compound	space group	experiment	theory	calculated VBM–CBM gap [eV]
Mo3Na2Te3O16	C2	band gap = 2.95 eV	HSE06	3.6
BiScS2	P21/m	-	r2SCANh	0.0
KBS2	R-3c	-	HSE06	3.7
Zn4TeSe3	P-43m	-	r2SCAN+rVV10	1.6